Computed values

We ran HSE06+D3 on Se₂Te (space group C2, monoclinic) and found that its unit cell dimension a is 8.010 Å, its length of lattice vector b is 4.374 Å, its lattice parameter c is 5.208 Å, its mass per unit volume is 5.198 g/cm^3, its nearest-neighbor distance averaged over all atoms is 2.441 Å and its cell angle beta (conventional cell) is 91.42 °. In the lab, TiPd3 (P63/mmc) shows a formation enthalpy of -0.674 eV per atom. We ran MS1 on L12 TiPd3 (space group Pm-3m) (remark: doubtful: it includes the strain energy of another functional's geometry) and found that its formation enthalpy is -0.74 eV/atom. When ordered In₀.₅Ga₀.₅S₀.₅Te₀.₅ (space group Pm, monoclinic) (under biaxial strain of +2% in the (001) plane) is calculated with LDA, the energy relative to the unstrained structure is 3.047 meV/atom and the average in-plane normal stress (+ tensile, − compressive) is 0.927 GPa. We ran r2SCAN on As₃In₅S₃ (space group Pmm2, orthorhombic) and found that its hole effective mass mh* harmonically averaged over directions is 0.195 m_e. When BeHg₃Se₂Te₂ (space group R3m, rhombohedral) is calculated with r2SCAN, the formation enthalpy is -0.21 eV/atom. When Ag₃Pt (space group Pm3̄m, cubic) (under uniaxial strain of +1% in the [111] direction) is calculated with r2SCAN+SOC, the density of states N(E) averaged over approximately EF ± 0.2 eV is 0.302 states/eV per atom, the avg. Fermi velocity vF is 8.955 10⁵ m/s, the energy relative to the unstrained structure is 0.764 meV/atom and the axial stress under uniaxial loading (tensile positive) is 1.484 GPa. We ran HSE06 on ordered ZnS₀.₅Te₀.₅ (space group R3m, rhombohedral) and found that its calculated minimum direct band gap is 1.244 eV. As measured, V (Im-3m) has a bulk modulus of 161.9 GPa (bcc). When vanadium (space group Im3̄m, cubic) is calculated with r2SCAN, the bulk modulus B0 is 194 GPa. When ZrTi2Ni3Si3 (space group P3m1) is calculated with PBEsol, the calculated minimum direct band gap is 0.967 eV. In experiments on MnZn3 (Pm-3m), the volume is 14.38 Å³/atom (diffraction). When L12 MnZn₃ (space group Pm3̄m, cubic) is calculated with LDA (remark: not the ground state; doubtful), the atomic volume is 12.2 A^3/atom. When La₂MgY (space group P4mm, tetragonal) (under biaxial strain of -1.6% in the (001) plane) is calculated with SOGGA, the atomic volume is 30.1 A^3/atom. We ran PET-MAD-S 1.6 (machine-learned potential) on HgS₄Te₂Zn₅ (space group Cm, monoclinic) and found that its formation enthalpy is -0.69 eV/atom.